## SnI4 in P-43m
DD-r²SCANH results
theoretical smallest valence-to-conduction band gap at the same k-point: 3.478 eV
experimental value: SnI4 (Pa-3): optical gap 2.6 eV (film, UV-vis absorption)

## LuCuSnS$_3$ in P2$_1$/m
DFT (PBEsol) results
static k value: 38.1